low-temperature orthorhombic NaCN (space group Pmmn, orthorhombic), (001)-oriented surface, 19.4 Å thick film / PET-MAD-S 1.6 (machine-learned potential) / surface energy: 0.52 J/m^2
ZrNbGa (space group I4/mmm, tetragonal), Ga-site Cd (CdGa), 1-in-10 replacement / hybrid DFT (HSE06) / D(E) averaged from about 0.4 eV below to about 0.4 eV above EF: 0.636 states/eV per atom
Sb2Te2Se (space group Cm, monoclinic) / PET-OMat-S+D3(BJ) (machine-learned potential) / K0: 37 GPa; vs expt.: Sb2Te2Se (R-3m): bulk modulus = 44 GPa (powder, high-pressure X-ray diffraction)
B2 IrAl, Al-site Cr (CrAl), 1-in-16 replacement / DFT (r2SCAN) / D(E) averaged from about 0.4 eV below to about 0.4 eV above EF: 0.259 states/eV per atom / spin polarization P close to the Fermi level: 37.06 % / total spin magnetic moment of the cell: 4.255 μB / maximum local spin moment: 3.252 μB
Ni2Cu (space group C2/c, monoclinic), (001)-oriented surface, 8.1 Å thick film / r2SCAN+rVV10 / vacuum work function: 4.98 eV
FeNi2 (space group Cmcm, orthorhombic), (001)-oriented surface, 7.0 Å thick film / HISS (remark: doubtful: the cells may be in different spin or electronic states, so their differences needn't come from the stated change) / net spin moment: 1.70 μ_B/atom
Ir4CoAl5 (space group P4/mmm, tetragonal) / DFT (r2SCAN) / net spin moment: 0.05 μ_B/atom
K5HBr4 (space group I4/mmm), Rb substituting for K (next to 6 Br), 1 in 15 / DFT (r2SCAN) / length of lattice vector a: 4.638 Å / lattice constant c: 32.35 Å / doped-site bond distance d_avg, averaged over the 6 nearest neighbours: 3.340 Å / change in average atomic volume: 1.281 %
CoI2O6 (space group P2_1, monoclinic), (100)-oriented surface, 10.8 Å thick film / HSE12 / net spin moment: 0.33 μ_B/atom
Nb4Mo3Cr (space group P4/mmm, tetragonal), (110)-oriented surface, 11.2 Å thick film / DFT (PBEsol) / mean NN distance: 2.667 Å / film thickness measured between the outermost atomic centers: 8.943 Å / smallest interatomic separation: 2.518 Å
CsKLiSb (space group P21/m) / DFT (PBEsol) / hole effective mass mh* harmonically averaged over directions: 1.637 m_0 / E_mix (ref. K2LiSb and Cs2LiSb, both Cmcm): -0.242 meV per atom
MnRhSi (space group Pnma), Ni substituting for Rh, 25% Ni / DFT (r2SCAN) / D(E) averaged from about 0.4 eV below to about 0.4 eV above EF: 0.366 states/eV per atom / spin polarization P close to the Fermi level: -37.04 % / total spin magnetic moment of the cell: 14.65 μB / maximum local spin moment: 3.664 μB